At the revPBE level, CsCl-type AuY(110) (thickness t = 12.7 Å) (remark: doubtful: it includes the strain energy of another functional's geometry) shows a surface energy σ of 0.95 J m-2.
According to PBE+D4, a neutral indium monovacancy in rocksalt indium(III) nitride (#225) (indium-rich, 32 atoms/cell) (remark: doubtful: it includes the strain energy of another functional's geometry) has an energy of formation of 4.02 eV.
At the HSE06+D4 level, ordered In₀.₂₅Al₀.₇₅N (#156) shows a calculated largest gap near EF of 2.608 eV and a calculated HOMO-LUMO energy gap ΔEHL of 2.608 eV.
According to DFT (PBE), yttrium orthoniobate(001) (#13) (thickness t = 8.0 Å) has a surface energy σ of 0.79 J m-2.
At the DFT (PBEsol) level, the (100) surface plane of RbZrFeAs₂ (rubidium zirconium iron arsenide) (#119) (thickness t = 8.4 Å) shows a density of electronic states g(E) within roughly 0.2 eV on either side of the Fermi level of 0.611 states/eV per atom, a spin polarisation of the electronic states near the Fermi level of -69.85 % and a maximum local spin moment of 2.342 μ_B.
According to DFT (PBE), Ge₂ScSbTe₅(010) (#8) (thickness t = 5.9 Å) (remark: doubtful: it includes the strain energy of another functional's geometry) has a surface energy σ of 0.07 J m-2.
At the TPSS level, bromine replacing sulfur in BiSbSTe₂ (#160) (1 out of 7) (remark: doubtful: it includes the strain energy of another functional's geometry) shows an energy of substitution of 0.36 eV.
In experiments on CsCdBr3 (Pm-3m), the volume is 30.28 Å³/atom (diffraction). According to r2SCAN meta-GGA, cubic perovskite caesium cadmium bromide has a volume of 34.1 Å^3/atom.